First-principles data

formula	symmetry	case	experiment	method	remark	result
gallium yttrium phosphide (GaYP₂)	#156	-	-	LDA	-	me* 0.11 m_e
tantalum germanide (Ta₄Ge₃)	#12	-	-	PBE	-	electronic density of states near the Fermi level (within about 0.2 eV) 0.650 states/eV per atom
SrNiC2O6	R-3m	-	-	PBE+U	-	lattice parameter along the a axis 4.979 Å; unit cell dimension c 16.54 Å
BiInO₃ (bismuth indate)	#155	-	-	PBE0@PBE	-	computed band gap 3.5 eV
La-Ag-Pb compound La₂AgPb	#123	under 6 GPa pressure	-	PBE	-	mean magnitude of the group velocity on the Fermi surface 3.675 10⁵ m/s
SnSi₇C₈	#8	-4.5% [001] uniaxial strain, lateral dimensions fixed	-	PBE	-	hole conductivity effective mass (directional harmonic mean) 1.583 m_e; total energy per atom referenced to zero strain 32.43 meV/atom; longitudinal stress in uniaxial tension (+) or compression (−) -21.14 GPa
Au-Cu-Sn compound AuCu₅Sn₆	#164	-	-	PET-OMat-S (machine-learned potential)	-	frequency of the lowest Γ-point optical mode (negative values denote imaginary frequencies) 39.86 cm^-1
SnSi₂O₆	#5	under 6 GPa pressure	-	WC	-	me* 0.47 m_e
MoSSe	-	sheet	-	PBE	doubtful	electron affinity χ 4.4 eV
monoclinic HfO2	P21/c	at 2.5 GPa	HfO2 (P21/c): a = 5.117, b = 5.175, c = 5.291 Å (on the paper's own axes); HfO2 (monoclinic, baddeleyite type, P21/c) at ambient pressure: density 10.108 g/cm³ (298 K, X-ray density)	PBEsol	-	lattice parameter along the a axis 5.072 Å; cell length b 5.186 Å; unit cell dimension c 5.221 Å; calculated density 10.32 g/cm^3; nearest-neighbor distance averaged over all atoms 2.073 Å; minimum first-shell distance around Hf 2.044 Å
Al₂PAs	#31	-	-	PBEsol+D3(BJ)	without LO-TO splitting	top zone-centre optical mode 440 cm^-1
cesium lithium indium bromide (Cs₂LiInBr₆)	#225	-	-	PBE+D3	without LO-TO splitting	top zone-centre optical mode 189 cm^-1
Pb3HfNb2O9	Cmmm	-1% biaxial strain in the (001) plane	-	r2SCAN	-	V/N 13 A^3/atom
B2 CuZr	-	biaxially strained by +3% in the (111) plane, cell otherwise fixed	-	LDA	without LO-TO splitting	top zone-centre optical mode 155 cm^-1
HfTiS₂Se₂	-	sheet, ε = +1.5% along the shortest lattice translation, zero transverse strain	-	HSE06	-	electron affinity χ 5.1 eV
BaZnAsI	Pmm2	-	-	PBE+D3(BJ)	-	formation enthalpy -0.8 eV atom⁻¹
thortveitite-type YPS	-	uniaxially strained by +1% along [010]	-	PBE0@PBE	-	computed minimum direct band gap 7.318 eV
corundum-type gallium sesquioxide	-	+1.5% [11̄00] uniaxial strain, lateral dimensions fixed	-	PBEsol	doubtful	hole conductivity effective mass (directional harmonic mean) 1.387 m_e
wurtzite indium monoarsenide	#186	-	InAs (F-43m): volume 27.79 Å³/atom (diffraction)	LDA	-	V/N 27 A^3/atom
cubic Ba₂BiTaO₆	-	-	Ba2BiTaO6 (R-3): band gap 3.2 eV (film, 40 nm, optical absorption)	HSEsol	-	computed band gap 3.6 eV
Sc₅N₄P	#87	biaxially strained by +2.25% in the (001) plane, cell otherwise fixed	-	PBE	-	electronic density of states near the Fermi level (within about 0.2 eV) 0.059 states/eV per atom; mean biaxial stress (tension positive) 8.209 GPa
Cr3Si-type Nb₃Sb	-	-	-	PBEsol	-	electronic density of states near the Fermi level (within about 0.2 eV) 0.593 states/eV per atom
Ge3SeTe2	C2/m	-	-	r2SCAN	doubtful: the gap is so narrow that the bands may be inverted	hole conductivity effective mass (directional harmonic mean) 0.020 m_e
ferroelectric lithium metaniobate	#161	-	volume 10.62 Å³/atom (293 K, diffraction)	LDA	-	V/N 10 A^3/atom